Formula	Space group	experiment	Functional	Result
Os$_4$Si$_3$Ge$_3$	C222, No. 21	-	PET-OMat-S+D3(BJ) (machine-learned potential)	lowest optical phonon at the zone centre (negative if imaginary) -26.33 cm⁻¹
C$_2$H$_8$FN$_4$O$_4$P	Cc, No. 9	volume = 9.40 Å³/atom (120 K, diffraction)	r²SCAN+D3(BJ)	volume 9.1 Å³ per atom